Calculated properties

Within r²SCAN, Nb2VN3 (P-3m1, No. 164) (at 1.5 GPa) is found to have a calculated band gap of 0.00 eV.

Cd2AsCl (R3m, No. 160) (+2.4% biaxial strain in the (0001) plane, other dimensions held) was studied in PET-OMAD-S (machine-learned potential) (remark: without LO-TO splitting), where its highest Γ-point phonon frequency equals 209 cm^-1.

Hf2Ta3Nb2C7 (I4mm) was studied in GGA-PBEsol, where its volume equals 11.3 Å³ per atom.

Lu2GaAlO6 (Cm, No. 8) was studied in SevenNet-l3i5 (machine-learned potential), where its formation energy equals -2.91 eV atom⁻¹.

CaTiSiO5 (C2/c) (+3% biaxial strain in the (100) plane) was studied in rigid-ion Morse (force field), where its strain energy equals 19.55 meV/atom and its mean in-plane stress (negative in compression) equals 8.376 GPa.

Within PBEsol+D3, a 2D sheet of Bi2Se3 is found to have an in-plane ⟨Y2D⟩ of 65.41 N/m.

GaAlP2 (P3m1, No. 156) (+2.4% biaxial strain in the (11-20) plane, other dimensions held) was studied in GFN1-xTB (tight binding), where its strain energy equals 12.54 meV/atom and its mean in-plane stress (negative in compression) equals 3.619 GPa.

Pt3In7 (Im-3m, No. 229) was studied in PET-OMAD-S (machine-learned potential), where its volume equals 21.1 Å³ per atom. Measurements on it find a volume of 20.95 Å³/atom (293 K, diffraction).

Within MACE-MPA-0 (machine-learned potential), YScTa2O8 (P2, No. 3) (remark: without LO-TO splitting) is found to have a highest Γ-point phonon frequency of 791 cm^-1.

Within PET-OMat-S (machine-learned potential), MnFeTe2 (P-3m1, No. 164) is found to have a formation energy of -0.03 eV atom⁻¹.

Within SevenNet-0 (machine-learned potential), Na2MnV3O8 (R3, No. 146) (remark: not the ground state) is found to have a lowest optical-branch frequency at the BZ center (negative for an imaginary mode) of 87.65 cm^-1.

α-CsSnBr3 (+1% biaxial strain in the (110) plane) was studied in DFT-LDA, where its strain energy equals 0.893 meV/atom and its mean in-plane stress (negative in compression) equals 0.377 GPa.